Computed values

formula	symmetry	case	functional	remark	result	measured
ordered NiSi₀.₂₅Ge₀.₇₅	Pm	-1.6% equibiaxial strain in (100)	GGA-PBEsol	-	maximum first-shell bond length around silicon 2.406 Å; strain along the (100) plane normal 2.070 %	-
Ge₂As₂Te₅	P3̄m1	+3% axial strain in the [112̄0] direction	DFT-LDA	-	atomic volume 26.0 Å³/atom	-
LaTeCl	P4/nmm	-1.2% axial strain in the [110] direction	r²SCAN	-	frequency of the lowest Γ-point optical mode (negative values denote imaginary frequencies) 63.21 cm-1	-
TaPbSe₂	P6̄m2	-1% axial strain in the [112̄0] direction	r²SCAN	-	frequency of the lowest Γ-point optical mode (negative values denote imaginary frequencies) 21.83 cm-1	-
Cr₃RuCN₃	P3m1	-	GGA-PBEsol	-	calculated electronic band gap 0.00 eV	-
MnFeGe2	P21	+1.6% uniaxial strain along [100]	r²SCAN	-	total magnetic moment per atom 1.09 Bohr magnetons per atom	-
AuCu₃Ge₄	P2/m	-	PET-OMAD-S (machine-learned potential)	-	atomic volume 16.0 Å³/atom	-
Ru₇Ni₃	Amm2	+0.8% equibiaxial strain in (100)	PET-OMat-S (machine-learned potential)	-	atomic volume 13.1 Å³/atom	-
PbSnO₂S	P4/mmm	-	GGA-PBE	without LO-TO splitting	highest-frequency Γ mode without LO–TO splitting 587 cm-1	-
ordered Si₀.₅Ge₀.₅	Cm	-	Tersoff (force field)	-	energy difference ΔE with respect to the Pmma ordered configuration -0.241 meV per atom	-
ordered Zr₀.₅Ti₀.₅O₂	I4̄m2	-	GGA-PBEsol	-	calculated lowest direct bandgap 2.544 eV	Zr0.5Ti0.5O2 (alloy, Pbcn): band gap = 3.65 eV (diffuse reflectance at room temperature)
ordered Ge₀.₅Si₂.₅N₄	Pm	-	GGA-PBE	-	CBM effective mass 0.46 m_0	-
CdSn2O5	Cmcm	-3% biaxial strain in the (001) plane	PET-OMat-S (machine-learned potential)	-	strain energy per atom 19.68 meV per atom; mean in-plane stress (negative in compression) -7.315 GPa	-
Mo₂RhPt	Pmm2	+1.6% equibiaxial strain in (100)	RPBE	-	electronic density of states near the Fermi level (within about 0.2 eV) 0.922 states/eV per atom	-
ordered Ta₀.₅Nb₀.₅CrAlC	P3m1	-	SevenNet-l3i5 (machine-learned potential)	-	frequency of the lowest Γ-point optical mode (negative values denote imaginary frequencies) 56.86 cm-1	-
Ru₃RhCo₂Al₆	Cmmm	+0.8% equibiaxial strain in (001)	BLYP	-	electronic density of states near the Fermi level (within about 0.4 eV) 0.574 states/eV per atom	-
PtCoNi₆	P4/mmm	-	GGA-PBEsol	-	total magnetic moment per atom 0.72 Bohr magnetons per atom	-
rhombohedral KAsF6	R-3	-	GGA-PBE	-	low-frequency dielectric constant 6.7	-
Ba₃NbTi₂O₉	P4/mmm	-	LAK	-	calculated electronic band gap 0.00 eV	-
Co₂PdNiGe₄	Pm	-	GGA-PBE	-	electronic density of states near the Fermi level (within about 0.2 eV) 0.320 states/eV per atom	-
MgCd₂BeTe₄	Cm	-	PBE0@PBE	-	calculated electronic band gap 2.73 eV	-
PbGa	I-4m2	-	RPBE	-	calculated electronic band gap 0.00 eV	-
WSMoO9	P2/m	-	PET-OMat-S (machine-learned potential)	-	incompressibility 154 GPa	-
indium(III) fluoride	Pm3̄m	-	LAK	doubtful: it includes the strain energy of another functional's geometry	structural energy difference relative to the R3̄c form 24.55 meV per atom	-